Simulation summary

DFT (PBEsol) run on CoMn [Pm3̄m] finished: net moment = 1.99 μB/atom
DFT (PBEsol) run on NiPt [R3̄m], at the lattice parameters of RuPt finished: net moment = 0.51 μB/atom; vs measured: unstrained Ni0.5Pt0.5 (alloy, Fm-3m): saturation moment per atom 0.22 μB (average moment per atom)
AM05+SOC run on titanium nitride [P6̄m2] finished: net moment = 0.21 μB/atom
DFT (PBEsol) run on Mn₃Pt₂ [P4/mmm], +2% axial strain along [100] at fixed cross-section (remark: not the ground state; doubtful) finished: net moment = 1.80 μB/atom
BLYP run on Ni₄Ag [Immm] finished: net moment = 0.42 μB/atom
DFT (PBEsol) run on CdNiC₂O₆ [R3̄], +2% equibiaxial strain in (0001), other strain components zero finished: net moment = 0.20 μB/atom
DFT (PBEsol) run on ScTiAu₂ [P4/mmm] finished: net moment = 0.15 μB/atom
optB86b-vdW run on MnPd₂Pb [Fm3̄m] finished: net moment = 1.06 μB/atom
HSE03 run on Pb₂VO₄ [I4/mmm], at the lattice parameters of Ba₂VO₄ finished: net moment = 0.14 μB/atom
MS-PBEl run on LiFeF₆ [R3̄], +1.8% [0001]/[112̄0] shear strain finished: net moment = 0.38 μB/atom
MS-PBEl run on MnAu₅ [P6̄2m], +4.5% [0001]/[11̄00] shear strain finished: net moment = 0.75 μB/atom
WC run on Ti₃Cd₂ [R3̄m] finished: net moment = 0.42 μB/atom
LDA (VWN) run on LaCo₂Ge₂ [I4/mmm], at the lattice parameters of LaAu₂Ge₂ finished: net moment = 0.30 μB/atom
MS0 run on NaOsF₆ [R3̄] finished: net moment = 0.38 μB/atom
vdW-DF-C09 run on Ca₅VO₆ [C2/m], uniaxial strain ε = +2% along [010] (remark: not the ground state) finished: net moment = 0.25 μB/atom
PBEsol+SOC run on Ce₆Ga₂ON [Fm3̄m] finished: net moment = 0.31 μB/atom
DFT (r2SCAN) run on TiMnAu₄ [C2/m] finished: net moment = 0.75 μB/atom
DFT (r2SCAN) run on LaEu3Po4 [Pm-3m] finished: net moment = 2.66 μB/atom
HISS run on VF₂Cl₂ [P2/c] finished: net moment = 0.20 μB/atom
r2SCAN+SOC run on NaMoCl6 [R-3] finished: net moment = 0.12 μB/atom
DFT (PBEsol) run on EuIn₂O₄I [P4/mmm] finished: net moment = 0.74 μB/atom
DFT (r2SCAN) run on VO₃ [R3̄m] (remark: doubtful) finished: net moment = 0.25 μB/atom
r2SCAN+rVV10 run on Zr4VWN6 [C2/m] (remark: not the ground state) finished: net moment = 0.20 μB/atom
TM run on Ba₂MnZn₂As₂O₂ [I4/mmm], +0.5% (001) biaxial strain finished: net moment = 0.54 μB/atom